First-principles data

- orthorhombic Ni6SnPb (Cmmm): hybrid DFT (HSE06) density of states N(E) averaged over approximately EF ± 0.4 eV 0.444 states/eV per atom, Hill-averaged shear modulus GH 55.83 GPa, Hill-averaged Young's modulus 151.1 GPa, maximum zone-centre phonon frequency ω_max of the modelled cell 252.7 1/cm, enthalpy of mixing ΔH_mix from the I4/mmm end members Ni3Sn and Ni3Pb 2.405 meV/atom, νH 0.353
- GePb9 (R3m): DFT (PBEsol) V/N 39.3 Å3/atom
- rhombohedral Hf2AlC (R-3m): DFT (PBEsol) bulk modulus 139 GPa
- orthorhombic RbAuS2 (Pmmm), using the KAuS2 cell parameters: DFT (PBEsol) lowest zone-centre optic mode frequency (negative when imaginary) 75.92 1/cm
- tetragonal gallium antimonide (P4_2/mnm): DFT (r2SCAN) calculated direct band gap 0.417 eV; vs observed: GaSb (zincblende, F-43m): band gap 0.7 eV (300 K)
- rhombohedral TlGaSSe (R3m): r2SCAN0 calculated direct band gap 1.567 eV
- trigonal CsK2ScP2O8 (P-3m1), under uniaxial strain of +2.4% in the [11-20] direction: DFT (PBEsol) strain energy per atom 3.306 meV/atom, stress along the uniaxial loading direction (positive for tension) 3.036 GPa
- tetragonal Sr4SSe3 (P4/mmm): hybrid DFT (HSE06) calculated direct band gap 3.152 eV
- rhombohedral Sc2Ir3Ga (R-3m): PET-OMat-S (machine-learned potential) V/N 16.8 Å3/atom
- monoclinic Mg2SnSiO6 (C2/m): hybrid DFT (HSE06) (remark: doubtful: it includes the strain energy of another functional's geometry) enthalpy of mixing ΔH_mix from the Cmcm end members MgSiO3 and MgSnO3 49.14 meV/atom
- Fe6BSiGe (P-6): DFT (r2SCAN) formation energy -0.19 eV/atom
- CsLaSeTe (R3m): RPA@r2SCAN formation energy -1.83 eV/atom
- tetragonal LaSc2Ga3 (P4/mmm), +1.6% equibiaxial strain in (001): PET-OMAD-S (machine-learned potential) strain energy per atom 1.876 meV/atom, avg. in-plane stress (+ = tension) 0.971 GPa
- cubic Mn2CoSn (F-43m), under uniaxial strain of -2.4% in the [111] direction: MACE-MPA-0 (machine-learned potential) strain energy per atom 6.625 meV/atom, stress along the uniaxial loading direction (positive for tension) -6.686 GPa
- trigonal Ta2Nb3HfC6 (P3m1): optB88-vdW density of states N(E) averaged over approximately EF ± 0.4 eV 0.327 states/eV per atom
- rhombohedral YAl3O6 (R3), under uniaxial strain of +1.5% in the [0001] direction: BLYP strain energy per atom 1.730 meV/atom, stress along the uniaxial loading direction (positive for tension) 3.723 GPa
- anti-NiAs-type niobium nitride, under uniaxial strain of -1.6% in the [0001] direction: SevenNet-l3i5 (machine-learned potential) V/N 10.9 Å3/atom; vs observed: unstrained NbN (P63/mmc): volume 10.55 Å³/atom (diffraction)
- SrAg2PbGe (Imm2): hybrid DFT (HSE06) elastic-constant Debye temperature TD 211.9 K
- CaCuGe (P-6m2), on the lattice of SrCuGe: DFT (PBEsol) ab-plane electron-phonon resistivity at 300 K 15.84 μΩ cm, c-axis ρe-ph at 300 K 59.27 μΩ cm, dimensionless electron–phonon coupling λel-ph 0.453, 300 K electron mean free path 6.619 nm
- cubic ScZrGe4 (F-43m): DFT (PBEsol) formation energy -0.15 eV/atom
- triclinic CsKH2O2 (P1): DFT (r2SCAN) density 3.385 g/cm^3, average nearest-neighbour interatomic distance 1.566 Å, average distance d_avg from K to the 9 nearest atoms 2.758 Å, average distance d_avg from Cs to the 9 nearest atoms 3.067 Å
- IrGaAl2 (Cmcm): DFT (PBEsol) (remark: without LO-TO splitting) top zone-centre optical mode 425 1/cm
- rhombohedral iridium trioxide (R-3c): DFT (r2SCAN) density of states N(E) averaged over approximately EF ± 0.4 eV 0.531 states/eV per atom
- orthorhombic SnSi2 (Imma): optB86b-vdW calculated bandgap 0.00 eV
- monoclinic HfTeS4 (C2/m): r2SCAN+D3(BJ) lowest zone-centre optic mode frequency (negative when imaginary) 28.44 1/cm
- tetragonal Ti2TaZn (P4/mmm): WC calculated bandgap 0.00 eV
- monoclinic K2Ag2ThS4 (C2/m), +1.6% strain along [100], no Poisson relaxation: DFT (r2SCAN) strain energy per atom 1.590 meV/atom, stress along the uniaxial loading direction (positive for tension) 1.244 GPa
- orthorhombic Sc3Zr3Ru3CuPt2 (Imm2): N12 density of states N(E) averaged over approximately EF ± 0.4 eV 0.607 states/eV per atom, enthalpy of mixing ΔH_mix from the F-43m end members ScZrRuPt and ScZrRuCu -13.31 meV/atom
- BTaO4 (I41/amd): hybrid DFT (HSE06) calculated direct band gap 5.234 eV
- double perovskite LiBa2ReO6 (Fm-3m): HSE06+BSE EB of the lowest-lying direct exciton 1.247 eV, energy of the lowest optically active exciton 2.572 eV
- trigonal Mg2HgZn5Se8 (P3m1), under uniaxial strain of -1.5% in the [11-20] direction: DFT (r2SCAN) V/N 24.2 Å3/atom
- trigonal GaBAs2 (P3m1), -1.2% equibiaxial strain in (0001): DFT (r2SCAN) lowest zone-centre optic mode frequency (negative when imaginary) 83.84 1/cm, average κL at 300 K 54.17 W/mK, lattice thermal conductivity κ⊥ (normal to c) at 300 K 59.86 W/mK, lattice thermal conductivity κL along c at 300 K 42.79 W/mK, average lattice thermal conductivity of the isotopically pure crystal at 300 K 55.88 W/mK